Computed values

| Formula | Symmetry | System | Functional | Result | experiment |
|---|---|---|---|---|---|
| γ-germanium nitride | Fd$\bar{3}$m, cubic | - | PBEsol | density ρ 6.524 g/cc; average nearest-neighbor distance 1.925 angstrom; length of lattice vector a 8.232 angstrom; minimum pair distance r$_{min}$ around Ge sites 1.898 angstrom | density = 6.57 g/cm³ (γ, spinel), a = 8.213 Å (γ, spinel) |
| ordered CdS$_{0.5}$Se$_{0.5}$ | P$\bar{6}$m2, hexagonal | - | PBEsol | density ρ 6.519 g/cc; average nearest-neighbor distance 2.761 angstrom; length of lattice vector a 3.902 angstrom; c lattice constant 6.487 angstrom; average distance from the Cd site to its 6 nearest neighbors 2.776 angstrom | - |
| intermetallic TiWCo$_4$ | F$\bar{4}$3m, cubic | -1% uniaxial strain along [110] | PBE | density ρ 10.76 g/cc; average nearest-neighbor distance 2.457 angstrom; minimum first-shell distance around Ti 2.724 angstrom; distance from titanium to the furthest atom in its first coordination sphere 2.867 angstrom; mean transverse strain ε$_{trans}$ 0.288 % | - |
| Ga$_5$P$_2$As$_2$Sb | R3m, rhombohedral | - | PBE | density ρ 4.770 g/cc; average nearest-neighbor distance 2.448 angstrom; length of lattice vector a 4.062 angstrom; c lattice constant 49.85 angstrom; average distance from the Ga site to its 4 nearest neighbors 2.491 angstrom | - |
| Ba2InSbS5 | Cmc21 | - | PBEsol | density ρ 4.736 g/cc; average nearest-neighbor distance 2.644 angstrom; length of lattice vector a 4.124 angstrom; b-axis lattice constant 18.12 angstrom; c lattice constant 12.60 angstrom; S-site bond distance averaged over the first neighbor shell 2.625 angstrom | - |
| RbAg2SbTe4 | I-42m | - | PBEsol | density ρ 5.507 g/cc; average nearest-neighbor distance 2.861 angstrom; length of lattice vector a 7.462 angstrom; c lattice constant 10.11 angstrom; average distance from the Rb site to its 4 nearest neighbors 3.502 angstrom | - |
| Ca$_3$BiPO$_7$ | I4mm, tetragonal | - | PBE | density ρ 4.441 g/cc; average nearest-neighbor distance 1.982 angstrom; length of lattice vector a 3.654 angstrom; c lattice constant 26.45 angstrom; average distance from the P site to its 6 nearest neighbors 1.768 angstrom | - |
| L12-ordered Fe$_3$Pd | - | - | PBEsol | density ρ 9.213 g/cc; average nearest-neighbor distance 2.594 angstrom; length of lattice vector a 3.669 angstrom; average distance from the Pd site to its 12 nearest neighbors 2.594 angstrom | a = 3.818 Å (diffraction) |
| NbCd | Pmma | - | r²SCAN | density ρ 8.939 g/cc; average nearest-neighbor distance 2.814 angstrom; length of lattice vector a 4.851 angstrom; b-axis lattice constant 2.892 angstrom; c lattice constant 5.437 angstrom; average distance from the Cd site to its 12 nearest neighbors 3.021 angstrom | - |
| tin disulfide | Fm$\bar{3}$m, cubic | - | PBEsol | density ρ 4.667 g/cc; average nearest-neighbor distance 2.764 angstrom; length of lattice vector a 6.384 angstrom; average distance from the Sn site to its 8 nearest neighbors 2.764 angstrom | SnS2 (hexagonal, P-3m1): density = 4.5 g/cm³ |
| W2MoTi3Si3 | I4mm | - | r²SCAN | density ρ 8.527 g/cc; average nearest-neighbor distance 2.649 angstrom; length of lattice vector a 3.241 angstrom; c lattice constant 25.63 angstrom; average distance from the Ti site to its 10 nearest neighbors 2.815 angstrom | - |
| TlSbO3 | R-3 | - | r²SCAN | density ρ 8.520 g/cc; average nearest-neighbor distance 2.106 angstrom; length of lattice vector a 5.998 angstrom; c lattice constant 14.04 angstrom; average distance from the Tl site to its 6 nearest neighbors 2.321 angstrom | - |